Computed values

PET-OMat-S (machine-learned potential) predicts that MnPt2Ga (Fm-3m) has a mean atomic volume of 15.0 A^3/atom.

MACE-MPA-0 (machine-learned potential) predicts that orthorhombic intermetallic NbVW2 (No. 65) has a mean atomic volume of 16.0 A^3/atom.

DFT-LDA predicts that orthorhombic GaAlPSb (No. 24) has a mean atomic volume of 23.8 A^3/atom.

r2SCAN meta-GGA gives In2Al4N5As (Cm) a mean atomic volume of 13.6 A^3/atom.

r2SCAN meta-GGA predicts that orthorhombic calcium yttrium silver selenide CaYAgSe3 (No. 63) has a mean atomic volume of 24.6 A^3/atom.

PET-OMat-S (machine-learned potential) gives orthorhombic intermetallic Ba2Cu2In (No. 71) (remark: doubtful: it relaxed to a cell whose proportions differ from the given one's by over 8%) a mean atomic volume of 29.2 A^3/atom.

PBEsol+U gives MgZnO2 (I41/amd) (at 7.5 GPa) a mean atomic volume of 8.7 A^3/atom.

r2SCAN meta-GGA predicts that cubic cobalt rhodium silicide Co3RhSi8 (No. 221) has a mean atomic volume of 13.1 A^3/atom.

HSE06 hybrid DFT predicts that orthorhombic intermetallic Nb5Mo (No. 65) has a mean atomic volume of 17.4 A^3/atom.

BEEF-vdW gives monoclinic Ta3NbAs4Se4 (No. 6) a mean atomic volume of 19.8 A^3/atom.

DFT (PBEsol) gives L10 MnPd (-1.5% uniaxial strain along [110]) a mean atomic volume of 14.1 A^3/atom. Experiment gives unstrained MnPd (P4/mmm) a volume of 14.84 Å³/atom (diffraction).

LAK predicts that B1 InN has a mean atomic volume of 13.0 A^3/atom. In experiments on InN (P63mc), the volume is 15.39 Å³/atom (diffraction).

DFT (PBEsol) gives orthorhombic magnesium tin oxide MgSn3O4 (No. 63) a mean atomic volume of 16.8 A^3/atom.

PET-OMat-S (machine-learned potential) predicts that orthorhombic Mg4SSeTe2 (No. 38) has a mean atomic volume of 29.4 A^3/atom.

rVV10 predicts that triclinic SeAt (No. 2) has a mean atomic volume of 42.1 A^3/atom.

MACE-MPA-0 (machine-learned potential) gives PdAg (Fd-3m) a mean atomic volume of 16.5 A^3/atom.